K3TeF (Pm-3m): calculated and measured properties

### Lattice constant a
| source | value | notes |
|---|---|---|
| measured | 5.255 Å | powder X-ray diffraction |
| PBEsol | 5.222 Å | calculated |
| r2SCAN | 5.256 Å | calculated |